Calculated properties

## silicon monoselenide (SiSe) (#216)
r2SCAN results
D(E) averaged from about 0.2 eV below to about 0.2 eV above EF: 0.384 states/eV per atom
avg. Fermi velocity vF: 5.804 10⁵ m/s

## HgCd₄Se₅ (#82)
mBJ results
direction-averaged hole mass mh (harmonic mean): 0.340 m_e

## Ga₂Ti₅C₃ (#166)
MACE-MPA-0 (machine-learned potential) results
formation energy: -0.84 eV per atom

## Al₆MoNb (#123), -1.5% uniaxial strain along [001]
r2SCAN results
⟨ε⊥⟩: 0.338 %

## Mo₂WS₂Se₄ (#8)
r2SCAN+D3(BJ) results
atomic volume: 19.7 Å³/atom

## BaAgCrTe3 (P21/m), spins ferromagnetic
MS1 results
remark: doubtful
electron band mass: 1.10 m_e

## kyanite (Al₂SiO₅), -2.4% biaxial strain in the (100) plane
PBEsol results
atomic volume: 8.9 Å³/atom
experimental value: unstrained Al2SiO5 (P-1): volume 9.17 Å³/atom (diffraction)

## RuHfSr₂O₆ (#12), at 10 GPa
r2SCAN results
atomic volume: 12.2 Å³/atom

## Ca₄Sr₂SeTe₅ (#12)
HSE12s results
theoretical lowest direct band-gap energy E_dir: 2.998 eV

## Ir₃CoCe₂B₄C₂ (#21)
r2SCAN results
formation energy: -0.64 eV per atom

## PbSi₂C₂ (#160)
PET-OMAD-S (machine-learned potential) results
remark: doubtful: it includes the strain energy of another functional's geometry
formation energy: 0.51 eV per atom

## Cd₂TaTi₃C₂ (#156)
PET-MAD-S 1.6 (machine-learned potential) results
atomic volume: 14.9 Å³/atom

## AgCa2AlTe4 (I-42m)
MACE-MPA-0 (machine-learned potential) results
GH: 6.86 GPa
VRH Young's modulus: 19.23 GPa
single-crystal elastic constant C11: 43.89 GPa
single-crystal elastic constant C12: 29.59 GPa
single-crystal elastic constant C13: 29.18 GPa
single-crystal elastic constant C33: 32.72 GPa

## Ge2ZnO2Cl2 (C2/m)
HSE06 results
theoretical bandgap: 3.38 eV

## β-PbO (Pbcm)
r2SCAN+D3(BJ) results
atomic volume: 19.4 Å³/atom
experimental value: volume 19.30 Å³/atom (diffraction)

## C₂H₆N₁₀S₂ (#2), at 1.5 GPa
PBEsol+D3(BJ) results
theoretical lowest direct band-gap energy E_dir: 1.923 eV